At the DFT (PBEsol) level, K substituting for Rb in Cs2RbAlCl6 (Fm-3m) (1 in 4) shows a substitution energy of -0.11 eV. According to HSE06 hybrid DFT, a (010)-oriented surface of orthorhombic Zr$_{2}$TiN (zirconium titanium nitride) (No. 71) (slab thickness = 8.1 Å) (remark: doubtful: it includes the strain energy of another functional's geometry) has a specific surface energy of 1.96 J/m^2. At the DFT (PBEsol) level, a (100)-oriented orthorhombic intermetallic CoIn$_{2}$ surface (No. 70) (slab thickness = 5.2 Å) shows a near-Fermi-level density of states (DOS, window half-width ≈ 0.2 eV) of 0.853 states/eV per atom, a DOS spin polarization near E$_{F}$ of -38.04 % and a largest atomic spin magnetic moment of 1.142 Bohr magnetons. At the optB88-vdW level, a neutral Ge vacancy (V$_{\mathrm{Ge}}$) (site 1 of 3) in tetragonal La$_{2}$Ir$_{3}$RhGe$_{4}$ (lanthanum iridium rhodium germanide) (No. 115) (relative to the pure elements, supercell of 30 atoms) (remark: doubtful: it includes the strain energy of another functional's geometry) shows a formation energy of 1.51 eV. At the PET-MAD-S 1.6 (machine-learned potential) level, monoclinic Ba$_{2}$Br$_{2}$CN$_{2}$ (No. 12) shows a V/N of 26.8 A^3/atom. According to DFT-LDA, the (101) surface of TaPt4 (I4/m) (13.3 Å film) has a work function Φ of 5.45 eV. According to DFT (PBEsol), a neutral N vacancy (V$_{\mathrm{N}}$) in tetragonal In$_{5}$N$_{2}$P$_{2}$Sb (No. 119) (relative to the pure elements, supercell of 30 atoms) has a formation energy of -0.16 eV. At the DFT (PBEsol) level, tetragonal intermetallic ScFe$_{4}$Al$_{8}$ (No. 139) shows a near-Fermi-level density of states (DOS, window half-width ≈ 0.4 eV) of 0.575 states/eV per atom, a DOS spin polarization near E$_{F}$ of -20.92 % and a largest atomic spin magnetic moment of 1.340 Bohr magnetons. Experimentally, it has an ordered moment of 1.23 μB (single crystal, for Fe, 8 K, single-crystal neutron diffraction). According to rVV10, monoclinic NbS$_{2}$ (niobium sulfide) (No. 8) has a V/N of 20.0 A^3/atom. According to HSE06 hybrid DFT, Sr2Bi2O4BrCl (Pm) has an E$_{form}$ of -2.05 eV per atom. According to PBEsol+DMFT, rhombohedral S$_{7}$SeSn$_{3}$Ti (No. 160) has a largest local d moment surviving at long times in the paramagnet of 0.051 Bohr magnetons and a maximum instantaneous local moment of a d shell of 1.389 Bohr magnetons. According to HISS, a (10-10)-oriented trigonal intermetallic Co$_{5}$Pd surface (No. 164) (slab thickness = 6.6 Å) (remark: doubtful: the cells may be in different spin or electronic states, so their differences needn't come from the stated change) has a work function Φ of 4.16 eV. At the DFT (PBEsol) level, Cr substituting for Mn (site 1 of 3) in Li7Mn5O12 (P2/m) (1 in 10) shows an a-axis length of 4.882 Å, a unit-cell edge length b of 8.455 Å, a cell parameter along the c axis of 5.008 Å, an avg. dopant–NN distance (6 neighbors) of 1.970 Å and a lattice volume change on a per-atom basis of 0.687 %. At the r2SCAN meta-GGA level, Be2SnSiSb2As2 (P1) shows a V/N of 23.4 A^3/atom. At the PET-MAD-S 1.6 (machine-learned potential) level, a (001)-oriented surface of monoclinic Li$_{3}$Ba$_{2}$NbN$_{4}$ (lithium barium niobium nitride) (No. 15) (slab thickness = 19.1 Å) shows a specific surface energy of 0.97 J/m^2. According to HISS, P substituting for Te (site 1 of 2) in Ta2WSe4Te2 (P3m1) (1 in 8) (remark: doubtful: the cells may differ in a second way, such as a distortion that only some of them made, so their differences needn't come from the stated change) has a near-Fermi-level density of states (DOS, window half-width ≈ 0.4 eV) of 0.336 states/eV per atom.